Y2ScCu3O6 [C2/m]
functional: GGA-PBEsol
remark: doubtful: it relaxed to a cell whose proportions differ from the given one's by over 8%
hole eff. mass (directional harmonic avg.): 2.857 m_0
Voigt–Reuss–Hill shear modulus: 38.84 GPa
E_VRH: 106.3 GPa
largest normal-mode wavenumber at the simulation cell's Brillouin-zone center: 681.9 cm-1
mixing energy relative to ScCuO2 and YCuO2 in the R-3m structure: 11.03 meV per atom
Poisson's ratio (Voigt–Reuss–Hill average): 0.368

ordered Sc0.75Al0.25N [I4/mmm], +1% biaxial strain in the (001) plane
functional: mBEEF
theoretical lowest direct bandgap: 0.942 eV

PdSnTe2 [R-3m]
functional: BLYP
volume: 28.5 A^3/atom

AgSc2AsSe2 [I-4m2], +3% uniaxial strain along [100]
functional: optB86b-vdW
volume: 27.5 A^3/atom

Y3Au3Ag3Al2Ga [Imm2], +3.6% uniaxial strain along [001], other dimensions held
functional: r²SCAN
electronic DOS in a window of about ±0.4 eV centered on the Fermi energy: 0.362 states/eV per atom
E(ε) − E(0): 8.914 meV per atom
stress along the uniaxial loading direction (positive for tension): 3.801 GPa

ordered Sn0.5Ge0.5Se0.5Te0.5 [R3m], +1.5% biaxial strain in the (0001) plane
functional: BEEF-vdW
E(ε) − E(0): 2.597 meV per atom
average in-plane stress (tensile positive): 0.946 GPa

CaMg2As2O8 [P-3], on the lattice of CaMg2P2O8
functional: GGA-PBEsol
theoretical lowest direct bandgap: 4.038 eV

ordered Ga0.6Al0.4As0.2Sb0.8 [Imm2], +0.75% uniaxial strain along [010]
functional: PET-OMat-S (machine-learned potential)
E(ε) − E(0): 0.379 meV per atom
stress along the uniaxial loading direction (positive for tension): 0.562 GPa

ordered Mg0.6Zn0.4O [Immm]
functional: PET-OMat-S (machine-learned potential)
average κL at room temperature: 8.357 W/m-K
orientation-averaged phonon thermal conductivity at room temperature for isotopically pure material: 8.489 W/m-K

Li2CuAs [F-43m]
functional: TASK
theoretical lowest direct bandgap: 1.756 eV

NaBeSb [P-6m2]
functional: ωB97X
volume: 24.6 A^3/atom
expt.: NaBeSb (P63/mmc): volume 23.10 Å³/atom (diffraction)

ScInN2 [Pmmn]
functional: r²SCAN
volume: 12.1 A^3/atom

SrRhGeSi2 [I4mm]
functional: HSEsol
lowest ω_opt(Γ) (< 0 if imaginary): 122.8 cm-1

ZrSiNbN3 [P3m1]
functional: r²SCAN
mass per unit volume: 6.975 g/cm3
nearest-neighbor distance averaged over all atoms: 2.067 Å
cell length a: 2.897 Å
length of lattice vector c: 8.329 Å
mean distance between the silicon site and the 6 closest atoms: 1.949 Å

H2HgF4 [C2/m]
functional: QSGW
theoretical bandgap energy: 7.68 eV

GdCuO2 [R-3m]
functional: r²SCAN
theoretical bandgap energy: 2.70 eV